We ran HSE06 on Si2O3NH (R-3m) and found that its computed lowest direct bandgap is 5.94 eV.
We ran r2SCAN on low-cristobalite AlPO4 and found that its volume per atom is 14.6 A^3/atom. In experiments on AlPO4 (P3121), the volume is 12.89 Å³/atom (diffraction).
We ran r2SCAN on TaZn (P4/nmm) and found that its mass density is 12.82 g/cm^3, its decomposition energy ΔEd (compound minus competing phases) is 124 meV atom⁻¹, its cohesive energy is 4.74 eV/atom and its N(EF) is 0.44 per eV per atom.
When NaSrSb (P-62m) is calculated with r2SCAN+rVV10, the elastic shear modulus is 25 GPa and the elastic modulus (E) is 59 GPa.
When BiVSiO6 (P-1) is calculated with r2SCAN+rVV10, the volume per atom is 13.9 A^3/atom.
We ran r2SCAN on Sr4Ru2TeO12 (C2/m) and found that its largest atom-resolved magnetic moment is 1.31 μ_B, its magnetization is 0.00 T and its ferromagnetic stabilization energy relative to the lowest competing magnetic order is -51 meV per magnetic atom.
We ran r2SCAN+U on FeRuO4 (P2/c) and found that its elastic shear modulus is 99 GPa and its elastic modulus (E) is 257 GPa.
We ran r2SCAN+rVV10 on the (010) surface plane of Ge4Te (Cmcm) and found that its γ_surf is 0.19 J m⁻².
When PbF4 (I4/mmm) is calculated with r2SCAN, the first-step weight loss due to F2 release is 6.7 %.
We ran HSE06 on SrS3O9 (C2) and found that its net magnetic moment μ is 0.00 μB per atom.
When ordered Ba0.5Ca0.5GeO3 (P-1) (nonmagnetic calculation) is calculated with r2SCAN, the formation energy is -2.47 eV/atom.
We ran PBEsol+DMFT at 600 K with a fixed double counting, paramagnetic on CrRu4Ga3 (I4/mmm) (double counting: fixed, kelvin: 600) and found that its Eg (DMFT, paramagnetic) is 0.0 eV, its mass renormalisation factor within DMFT is 1.80, its Sommerfeld coefficient γ per formula unit from DMFT is 46.9 mJ/(mol K²), its largest long-lived local moment of the paramagnet along a single axis from dynamical mean-field theory is 1.70 μ_B and its max. local √⟨m_z²⟩ (DMFT) is 2.46 μ_B.
We ran r2SCAN on Sc6Ir2B (P4/mmm) and found that its mass density is 6.55 g/cm^3, its decomposition energy ΔEd (compound minus competing phases) is 102 meV atom⁻¹, its cohesive energy is 5.63 eV/atom and its N(EF) is 0.53 per eV per atom.
When Hg4SiO4 (P-1) is calculated with r2SCAN+rVV10, the net magnetic moment μ is 0.00 μB per atom.
When Er6Mn5O18 (P2_1/c) is calculated with r2SCAN+U, the elastic shear modulus is 75 GPa and the elastic modulus (E) is 197 GPa.
We ran r2SCAN on ZrPdSi (Pnma) and found that its B0 is 172 GPa.
We ran r2SCAN+DMFT at 600 K with a fixed double counting, paramagnetic on Co3MoN4 (P-43m) (double counting: fixed, bands: r2scan, kelvin: 600) and found that its Eg (DMFT, paramagnetic) is 0.0 eV, its largest long-lived local moment of the paramagnet along a single axis from dynamical mean-field theory is 0.41 μ_B and its max. local √⟨m_z²⟩ (DMFT) is 1.70 μ_B.
When CaHf(BO3)2 (R-3) is calculated with r2SCAN, the net magnetic moment μ is 0.00 μB per atom.
We ran r2SCAN on Co10Ni5Pt4Ge (P4/mmm) and found that its formation energy is -0.10 eV/atom.
When Ti8Co2CuC8 (I4/mmm) is calculated with r2SCAN, the mass density is 5.51 g/cm^3, the decomposition energy ΔEd (compound minus competing phases) is 67 meV atom⁻¹, the cohesive energy is 6.64 eV/atom and the N(EF) is 0.14 per eV per atom.
When Sc7Si3 (P312) is calculated with r2SCAN, the computed energy gap is 0.00 eV.
When Cd3Mn5O8 (I-43m) is calculated with r2SCAN+U, the volume per atom is 14.4 A^3/atom.
When MgHfMn2 (P1) is calculated with r2SCAN, the decomposition energy ΔEd (compound minus competing phases) is 37 meV atom⁻¹, the cohesive energy is 3.74 eV/atom and the N(EF) is 0.53 per eV per atom.
We ran r2SCAN on Ti2RuSi (F-43m) and found that its mass density is 6.55 g/cm^3, its decomposition energy ΔEd (compound minus competing phases) is 209 meV atom⁻¹, its cohesive energy is 5.73 eV/atom and its N(EF) is 0.50 per eV per atom.